{"compound": "pyrochlore bismuth zirconate", "method": "HSEsol", "computed band gap [eV]": 3.91, "experiment": "Bi2Zr2O7 (defect fluorite, Fm-3m): band gap = 2.27 eV (powder, UV-Vis-NIR diffuse reflectance)"}
{"compound": "RbMgF3", "space_group": "Cmcm", "method": "r2SCAN+rVV10", "computed band gap [eV]": 7.24}
{"compound": "FeSbO4", "space_group": "I41md", "method": "DFT-HSE06", "computed band gap [eV]": 2.86}
{"compound": "Al6CrV4SiO24", "space_group": "P1", "method": "DFT-HSE06", "computed band gap [eV]": 2.78}
{"compound": "Cu2HgSiTe2S2", "space_group": "C2", "method": "DFT-HSE06", "computed band gap [eV]": 1.01}
{"compound": "SiC (silicon carbide)", "space_group": "P6₃", "method": "GW (G0W0@r2SCAN)", "computed band gap [eV]": 3.65, "experiment": "SiC (phase not stated): band gap = 2.3 eV (298 K, one of two polymorphs)"}
{"compound": "WLuO₄Cl", "space_group": "P4/nmm", "method": "GW (G0W0@r2SCAN)", "computed band gap [eV]": 7.00}
{"compound": "Ni₇MgGe₄O₁₆", "space_group": "R3̄m", "method": "DFT-HSE06", "computed band gap [eV]": 4.04}
{"compound": "AlInTeO₆", "space_group": "P312", "method": "DD-r2SCANH with spin-orbit coupling", "computed band gap [eV]": 5.27}
{"compound": "ferroelectric lithium tantalate", "method": "DFT-HSE06", "computed band gap [eV]": 5.43, "experiment": "band gap = 4.7 eV"}
{"compound": "La2(CN2)3", "space_group": "R-3c", "method": "DFT-HSE06", "computed band gap [eV]": 4.94}
{"compound": "RbI (rubidium iodide)", "space_group": "Cmcm", "method": "DFT-HSE06", "computed band gap [eV]": 4.64, "experiment": "RbI (NaCl structure, Fm-3m): band gap = 6.15 eV"}
{"compound": "ThZn₂Rb₂SeS₄", "space_group": "Cmcm", "method": "DFT-HSE06", "computed band gap [eV]": 2.06}
{"compound": "magnesium gold tantalum oxide Mg₂Au₃TaO₆", "space_group": "C2/m", "method": "DFT-HSE06", "computed band gap [eV]": 2.02}
{"compound": "Mg14SnSe16", "space_group": "I4/mmm", "method": "DFT-HSE06", "computed band gap [eV]": 1.41}
{"compound": "Al₂MgSi₁₀O₂₄", "space_group": "P1", "method": "DFT-PBEsol", "computed band gap [eV]": 4.23}